Simulation summary

According to PBEsol, the (001) facet of Ta2W3 (P4/mmm) (8.0 Å film) has a surface energy γ of 4.54 J m-2.
According to rVV10, AuBr2ClK2Rb2 (P2/m) (remark: doubtful: it includes the strain energy of another functional's geometry) has an enthalpy of formation of -1.60 eV atom⁻¹.
According to HSE06, a neutral Pt vacancy (V_Pt) in AlPd5Pt2 (Pbam) (32-atom cell) has a near-Fermi-level density of states (DOS, window half-width ≈ 0.4 eV) of 0.684 states/eV per atom.
According to r2SCAN+D3(BJ), Br4C3Cl2Y6 (P-1) has a V/N of 23.1 Å^3/atom.
At the HISS level, a neutral Sn self-interstitial (Sn_i) in Cl3SnTl (P-1) (30-atom cell) shows a calculated largest E_g near the Fermi energy of 1.937 eV and a calculated HOMO-LUMO gap of 1.937 eV.
According to HSE06, Al substituting for Si in LaV2Si2C (P4/mmm) (1 in 8) has a near-Fermi-level density of states (DOS, window half-width ≈ 0.4 eV) of 0.389 states/eV per atom.
According to PET-OMat-S (machine-learned potential), ordered InP0.75Sb0.25 (R3m) has an enthalpy of formation of -0.16 eV atom⁻¹.
At the r2SCAN+D3(BJ)-ATM level, a neutral N vacancy (Vac_N) (next to 3 Ti, 2 V and 1 Zr) in N6Ti4VZr (P1) (36-atom cell, from the pure elements) (remark: doubtful: it includes the strain energy of another functional's geometry) shows a ΔE_f of 2.82 eV.
At the r2SCAN+rVV10+SOC level, Al4Ir2LaPd (R-3m) shows a near-Fermi-level density of states (DOS, window half-width ≈ 0.4 eV) of 0.378 states/eV per atom.
At the r²SCAN level, Ru substituting for Ir (next to 8 Fe and 4 Ni) in Fe4Ir3Ni (C2/m) (1 in 12) (remark: not the ground state) shows a near-Fermi-level density of states (DOS, window half-width ≈ 0.4 eV) of 1.087 states/eV per atom, a DOS spin polarization near E_F of -0.33 %, a total spin magnetic moment of the cell of 49.49 Bohr magnetons and a largest single-site spin moment (m_max) of 2.826 Bohr magnetons.
At the TM level, a Si-for-N substitution (Si_N) (6-fold site) in N3YZn3 (P63/mmc) (16.7% Si) (remark: doubtful) shows a total spin magnetic moment of the cell of 0.115 Bohr magnetons and a largest single-site spin moment (m_max) of 0.029 Bohr magnetons.
At the LDA level, a freestanding sheet of ScSe4Te (C2/m) (2 layers) shows a near-Fermi-level density of states (DOS, window half-width ≈ 0.2 eV) of 0.576 states/eV per atom.
At the LDA level, the (11-20) surface of InAl2NAs2 (P3m1) (3.9 Å film) (remark: doubtful: it includes the strain energy of another functional's geometry) shows a surface energy γ of 0.63 J m-2.
At the PBEsol level, Cu2LiSe4Ta (P-42m) shows an ε(0) of 6.3.
At the PBEsol level, D03 Fe3Si shows a near-Fermi-level density of states (DOS, window half-width ≈ 0.4 eV) of 0.921 states/eV per atom, a DOS spin polarization near E_F of 19.27 % and a largest single-site spin moment (m_max) of 2.488 Bohr magnetons. Measurements on Fe3Si (Fm-3m) find an ordered moment of 2.4 μB (for Fe).
According to PBEsol+DMFT, a neutral Mn vacancy (V_Mn) in GaMn2W (Fm-3m) (32-atom cell) has a maximum dynamically screened moment of a d shell in the paramagnetic state of 1.176 Bohr magnetons and a largest instantaneous d-shell moment m_inst of 2.205 Bohr magnetons.
At the LDA level, SrCaRhAgN (Pmmm) shows a bulk modulus B of 90 GPa.
At the r²SCAN level, CdHg3S2Se2 (Cmm2) shows a ρ of 7.014 g cm⁻³, a mean distance to the closest neighbouring atom of 2.592 Å, a lattice parameter a of 8.545 Å, a b-axis length of 8.557 Å, a c lattice constant of 6.063 Å and an average nearest-neighbor distance around Se (CN = 4) of 2.664 Å.
At the r²SCAN level, the (110) facet of Ir3Ru2Zn (P4/mmm) (11.5 Å film) shows a near-Fermi-level density of states (DOS, window half-width ≈ 0.2 eV) of 0.941 states/eV per atom.
According to HSE06, CMn6N2 (P-31m) has a near-Fermi-level density of states (DOS, window half-width ≈ 0.4 eV) of 0.363 states/eV per atom, a DOS spin polarization near E_F of -28.71 % and a largest single-site spin moment (m_max) of 3.082 Bohr magnetons.
According to HSE06, the (11-20) facet of CoFe5 (P-3m1) (5.9 Å film) has a calculated band gap of 0.00 eV.
At the r²SCAN level, Co2AgAl4 (R-3m) shows a near-Fermi-level density of states (DOS, window half-width ≈ 0.2 eV) of 0.421 states/eV per atom, a DOS spin polarization near E_F of -32.51 % and a largest single-site spin moment (m_max) of 0.969 Bohr magnetons.
At the r²SCAN level, Sc6As4TeS (C2/m) shows a calculated band gap of 0.00 eV.
According to HSE06, a neutral In self-interstitial (In_i) in Co2In3Zr3 (P31m) (24-atom cell) has a near-Fermi-level density of states (DOS, window half-width ≈ 0.4 eV) of 0.450 states/eV per atom.
At the HISS level, the (110) facet of Al5CuRh4 (P4/mmm) (8.4 Å film) (remark: doubtful: it includes the strain energy of another functional's geometry) shows a surface energy γ of 2.00 J m-2.
At the LDA level, Mo3S2Se6V (Pm) (remark: doubtful: it includes the strain energy of another functional's geometry) shows an enthalpy of formation of -0.80 eV atom⁻¹.
At the HSE06 level, C2CrMo2Nb (P3m1) (remark: doubtful: the average over energy may be far from the value at the Fermi level itself, and can even change the other way) shows a near-Fermi-level density of states (DOS, window half-width ≈ 0.4 eV) of 0.377 states/eV per atom.
According to HSE06, FePt2Ni (I-4m2) has a magnetization M of 1.29 Bohr magnetons per atom.
At the r2SCAN+rVV10 level, a N-for-O substitution (N_O) (site 1 of 3) in Mg5O6Zn (R32) (1 in 24) shows a substitution energy of 5.96 eV.
At the HSE06 level, a neutral Mo vacancy (V_Mo) (site 1 of 3) in C4Mo3Ta3 (P4mm) (40-atom cell) shows a near-Fermi-level density of states (DOS, window half-width ≈ 0.4 eV) of 0.368 states/eV per atom.
At the vdW-DF-cx level, In3La4Mg (R-3m) shows a near-Fermi-level density of states (DOS, window half-width ≈ 0.4 eV) of 0.867 states/eV per atom.
At the PET-OMat-S (machine-learned potential) level, a Pb-for-Sn substitution (Pb_Sn) in Ga2Sc5Sn (Fmmm) (1 in 4) shows a substitution energy of 0.55 eV.